HSE06 hybrid DFT gives Sr2ScGeS5 (space group Cmc21) a calculated bandgap of 0.00 eV.
GW (G₀W₀@r2SCAN) gives Sn3O4 (space group P21/c) a calculated bandgap of 3.06 eV. Experiment gives Sn3O4 (P21/c) a band gap of 2.61 eV (nanostructure, diffuse reflectance).
HSE06 hybrid DFT gives FeMoO4F (space group P4/nmm) a calculated bandgap of 3.30 eV.
HSE06 hybrid DFT gives C<sub>25</sub>H<sub>28</sub>O<sub>4</sub> (space group P1) a calculated bandgap of 4.33 eV.
HSE06 hybrid DFT predicts that K<sub>2</sub>InUBr<sub>6</sub> (potassium indium uranium bromide) (space group C2/m) has a calculated bandgap of 2.80 eV.
HSE06 hybrid DFT predicts that Sn2SbSe4 (space group Fdd2) has a calculated bandgap of 0.00 eV.
HSE06 hybrid DFT predicts that Rb<sub>2</sub>ZrAs<sub>2</sub>S<sub>6</sub> (space group P-3) has a calculated bandgap of 2.49 eV.
r2SCAN+rVV10 predicts that CaSbS<sub>2</sub>F (space group P4/nmm) has a calculated bandgap of 0.09 eV.
HSE06 hybrid DFT gives V<sub>2</sub>O<sub>5</sub> (vanadium oxide) (space group Pbam) a calculated bandgap of 2.64 eV. Measurements on V2O5 (orthorhombic, Pmmn) find an optical gap of 2.2 eV (single crystal, optical absorption edge).
HSE06 hybrid DFT gives K<sub>3</sub>CeV<sub>2</sub>O<sub>8</sub> (potassium cerium vanadium oxide) (space group P-3m1) a calculated bandgap of 2.57 eV.
HSE06 hybrid DFT gives gamma-BaP<sub>2</sub>O<sub>6</sub> a calculated bandgap of 7.55 eV.
HSE06 hybrid DFT predicts that Fe(H<sub>2</sub>PO<sub>4</sub>)<sub>2</sub>·2H<sub>2</sub>O (space group P2<sub>1</sub>/c) has a calculated bandgap of 4.35 eV.